HfSiS [P4/nmm, No. 129] | r2SCAN meta-GGA | cell volume per atom: 17 Å3/atom; vs observed: volume 16.52 Å³/atom (diffraction)
Hf5C4N [C2/m, No. 12] | r2SCAN meta-GGA | incompressibility: 253 GPa